First-principles data

| Formula | Symmetry | Case | Functional | Remark | Cell volume per atom [Å³/atom] | experiment |
|---|---|---|---|---|---|---|
| CuBGe$_{4}$N$_{4}$ | P$\bar{4}$3m | - | r2SCAN | doubtful: two programs disagree under PBEsol | 26.5 | - |
| Al$_{4}$Ag$_{5}$Mg | P4/mmm | - | SevenNet-0 (machine-learned potential) | - | 17.4 | - |
| Sn$_{8}$AuPt$_{3}$ | R$\bar{3}$ | - | PBEsol | - | 23.4 | - |
| RhNb$_{2}$ | Fmmm | - | HSE06 | - | 16.3 | - |
| YCuSi | P4/nmm | - | r2SCAN | - | 18.3 | YCuSi (P63/mmc): volume 18.49 Å³/atom (diffraction) |
| BiScO$_{4}$ | Cmmm | (010)-plane biaxial strain: +0.5% | PBEsol | - | 13.0 | - |
| CdLi$_{2}$SiS$_{2}$Te$_{2}$ | C2 | - | HSE06 | - | 25.0 | - |
| GaMnV | I4mm | - | PBEsol | - | 12.3 | - |
| Ti5WZn2 | I4/mmm | - | HSE06 | - | 16.1 | - |
| CoMnB$_{2}$ | Pmc2$_{1}$ | at p = 4 GPa | PET-OMat-S (machine-learned potential) | - | 7.9 | - |
| MgMn$_{2}$Ti | P4/mmm | - | PBEsol | doubtful | 13.9 | - |
| Sc4Hf2TlIn | P4/mmm | - | PBEsol | - | 22.1 | - |
| MgSc2Se2Te2 | C2 | - | PBEsol | - | 31.9 | - |
| PtAg3 | Pm-3m | - | HSE06 | - | 16.8 | - |
| PbCdSTe | R3m | - | MACE-MPA-0 (machine-learned potential) | - | 28.0 | - |
| Zn2GaPN4 | I-4 | - | MACE-MPA-0 (machine-learned potential) | - | 10.9 | - |
| BiBa$_{2}$SbO$_{2}$Te$_{3}$ | Cm | - | PBEsol | - | 28.8 | - |
| Ga$_{3}$Y$_{6}$O$_{2}$ | I4/mmm | - | r2SCAN | - | 22.4 | - |
| Ta3W2Nb3 | Imm2 | - | PET-OMat-S (machine-learned potential) | - | 17.7 | - |
| CaRbSbCl$_{6}$ | P312 | - | r2SCAN | - | 33.9 | - |
| tin monoselenide | P6$_{3}$mc | - | BEEF-vdW | doubtful: it relaxed to a cell whose proportions differ from the given one's by over 8% | 33.1 | SnSe (Fm-3m): volume 27.27 Å³/atom (diffraction) |
| In2Al4As5Bi | P3m1 | -2.25% biaxial strain in the (0001) plane | MACE-MPA-0 (machine-learned potential) | - | 26.0 | - |
| Li$_{2}$SrBaS$_{2}$F$_{2}$ | P4mm | - | vdW-DF2 | - | 19.8 | - |
| Ni$_{2}$RhTa | P4/mmm | - | PET-OMat-S (machine-learned potential) | - | 13.2 | - |
| Ba6MoWO12 | R-3 | +2% biaxial strain in the (10-10) plane | HSE06 | - | 18.7 | - |
| Bi$_{3}$S$_{3}$Se$_{2}$ | I4/mmm | - | LDA | doubtful: this method may have relaxed the cell to another structure than the given one | 23.7 | - |
| TiMo5Ir2 | P-4m2 | +4.5% uniaxial strain along [100] | MACE-MPA-0 (machine-learned potential) | - | 15.5 | - |
| Sn$_{3}$Zn$_{6}$In$_{2}$Sr$_{4}$Ge$_{5}$ | Fmm2 | - | PBEsol | - | 22.6 | - |
| Mn2Fe9Co | P-6m2 | -3% uniaxial strain along [0001] | PBEsol | - | 9.7 | - |
| TiMg$_{2}$S$_{4}$ | P$\bar{3}$m1 | - | PBEsol | - | 20.5 | - |
| TiMoGe2Si2 | F222 | - | r²SCAN+SOC | - | 14.6 | - |
| SnHgCu$_{2}$Te$_{4}$ | I$\bar{4}$2m | under uniaxial strain of -2.4% in the [001] direction | SOGGA | - | 29.0 | - |